Benchmark for LuOBr (P4/nmm)

Volume. Measurements give 19.73 Å³/atom (293 K, diffraction). Calculations give 19.49 Å³/atom with SevenNet-l3i5+D3(BJ) (machine-learned potential), 19.51 Å³/atom with vdW-DF3-opt2, 18.8 Å³/atom with HSE06+D3, 19.47 Å³/atom with r²SCAN+D3(BJ), 19.75 Å³/atom with r²SCAN+D4, 20.32 Å³/atom with r2SCAN meta-GGA, 19.72 Å³/atom with rev-vdW-DF2, 20.01 Å³/atom with rVV10, 19.38 Å³/atom with r²SCAN+rVV10, 21.83 Å³/atom with HSE06 hybrid DFT, 18.8 Å³/atom with HSE06+D3(BJ), 19.65 Å³/atom with r²SCAN+D3(BJ)-ATM, 19.44 Å³/atom with DFT (PBEsol) and 22.66 Å³/atom with DFT (PBE).

Lattice constant a. Experiment gives 3.77 Å. Calculations give 3.745 Å with r²SCAN+D3(BJ), 3.765 Å with r2SCAN meta-GGA and 3.704 Å with DFT (PBEsol).

Lattice constant c. Experiment gives 8.387 Å and 8.354 Å. Calculations give 8.33 Å with r²SCAN+D3(BJ), 8.503 Å with DFT (PBEsol) and 8.57 Å with r2SCAN meta-GGA.